We ran DFT (r2SCAN) on the (202̄1) MAX-phase GaTi₂C surface and found that its specific surface energy is 2.13 J/m2.
We ran DFT-PBEsol on Bi₂Hg₄Rb₃ (C2/m, monoclinic) and found that its heat of formation is -0.30 eV per atom.
We ran DFT (r2SCAN) on Co₅LiS₈ (F4̄3m, cubic) (non-spin-polarized) and found that its heat of formation is -0.55 eV per atom.
When Ruddlesden-Popper Mn₂K₃F₇ is calculated with r2SCAN+U, the elastic shear modulus is 25 GPa and the Young's modulus is 65 GPa.
When Zn₃Fe₁₃ (Amm2, orthorhombic) is calculated with DFT (r2SCAN), the crystal density is 7.93 g/cc, the decomposition energy (negative if stable) is 26 meV atom⁻¹, the cohesion energy is 4.05 eV per atom and the electronic density of states at the Fermi level N(E_F) is 0.61 per eV per atom.
We ran r2SCAN+rVV10 on AlCdSbTe (R3m, rhombohedral) and found that its elastic shear modulus is 22 GPa and its Young's modulus is 58 GPa.
When MoTi₂Ge₂ (P4/mbm, tetragonal) is calculated with DFT (r2SCAN), the cell volume per atom is 15.6 Å3/atom.
When the (131) CoV₅ surface (Cmmm, orthorhombic) is calculated with DFT (r2SCAN), the vacuum work function is 4.54 eV.
We ran DFT (r2SCAN) on HoCuAl (P-62m) and found that its elastic shear modulus is 46 GPa and its Young's modulus is 118 GPa.
When the (102) MgCaO₂ surface (Pmmn, orthorhombic) is calculated with DFT (r2SCAN), the specific surface energy is 0.84 J/m2.
Experimentally, CdSr2TeO6 (P21/c) has a band gap of 3.8 eV (powder, diffuse reflectance). We ran hybrid DFT (HSE06) on CdSr₂TeO₆ (P2₁/c, monoclinic) and found that its computed smallest direct gap is 3.62 eV.
When the (011) orthorhombic Mn₂B surface is calculated with DFT (r2SCAN), the vacuum work function is 4.08 eV.